{"formula": "SnTiS2Se2", "sg": "C2/m", "case": "+1.6% biaxial strain in the (100) plane, other dimensions held", "xc": "rVV10", "mean density of states in a window of roughly ±0.2 eV centred on E_F [states/eV per atom]": 0.303, "elastic strain energy [meV/atom]": 4.839, "direction-averaged in-plane stress σ_ip (positive for tension) [GPa]": 1.947}
{"formula": "Rh7W", "sg": "Fm-3m", "xc": "r2SCAN", "mean atomic volume [Å^3/atom]": 14}
{"formula": "TiTa2Si3C6", "sg": "P3m1", "case": "+3% biaxial strain in the (11-20) plane", "xc": "r2SCAN", "unit-cell parameter a [Å]": 3.270, "c-axis length [Å]": 16.72, "crystal density [g/cc]": 6.216, "mean distance to the closest neighbouring atom [Å]": 1.977, "shortest Ti nearest-neighbour distance [Å]": 2.010, "longest Ti bond length in the first coordination shell [Å]": 2.191}
{"formula": "TaGeW2Si2", "sg": "Amm2", "case": "at 20 GPa", "xc": "PBEsol", "computed electronic band gap [eV]": 0.0}
{"formula": "ordered CdSe0.8Te0.2", "sg": "R3m", "xc": "HSE06", "computed electronic band gap [eV]": 0.9, "observed": "CdSe0.8Te0.2 (alloy, P63mc): band gap = 1.56 eV (film, optical absorption)"}
{"formula": "Mo2HfC2", "sg": "R-3m", "xc": "MS-PBEl", "remark": "doubtful: it includes the strain energy of another functional's geometry", "E_form [eV/atom]": -0.4}
{"formula": "MgTi3C", "sg": "Pm-3m", "xc": "r2SCAN", "mean density of states in a window of roughly ±0.2 eV centred on E_F [states/eV per atom]": 0.557}
{"formula": "BiAsS3", "sg": "R3m", "case": "on the lattice of BiAsSe3", "xc": "MGGAC", "computed E_g (direct) [eV]": 1.165}
{"formula": "GeHgS2", "sg": "P3m1", "xc": "PBEsol", "remark": "doubtful: the cell is unstable against strain in DFT", "elastic stiffness coefficient c11 [GPa]": 95.59, "elastic stiffness coefficient c12 [GPa]": 43.91, "elastic stiffness coefficient c13 [GPa]": 6.75, "elastic stiffness coefficient c33 [GPa]": 24.50, "elastic stiffness coefficient c44 [GPa]": -4.74}
{"formula": "HfCa3GeO7", "sg": "I4mm", "xc": "r2SCAN", "m_h* (harmonic average over directions) [m_0]": 1.341}
{"formula": "AlAs", "sg": "I4/mmm", "xc": "PET-MAD-S 1.6 (machine-learned potential)", "E_form [eV/atom]": -0.3, "observed": "AlAs (F-43m): formation enthalpy = -27.8 kcal/mol (298 K)"}
{"formula": "C9H8INO2S", "sg": "P-1", "xc": "HSE06+D3(BJ)", "mean atomic volume [Å^3/atom]": 12, "observed": "volume = 12.69 Å³/atom (298 K, diffraction)"}
{"formula": "ErZrBi", "sg": "P4/nmm", "xc": "HSE06", "remark": "doubtful", "mean density of states in a window of roughly ±0.2 eV centred on E_F [states/eV per atom]": 1.237}
{"formula": "AlPt2Mg", "sg": "P4/mmm", "case": "+1% uniaxial strain along [001]", "xc": "LDA", "mean atomic volume [Å^3/atom]": 15}
{"formula": "TiPtSi2", "sg": "Pmmm", "case": "-2% uniaxial strain along [010]", "xc": "LDA", "mean density of states in a window of roughly ±0.2 eV centred on E_F [states/eV per atom]": 0.542, "average v_F [10⁵ m/s]": 4.823}
{"formula": "SnPdZr6", "sg": "P3", "xc": "PET-OMAD-S (machine-learned potential)", "bulk modulus B_0 [GPa]": 105}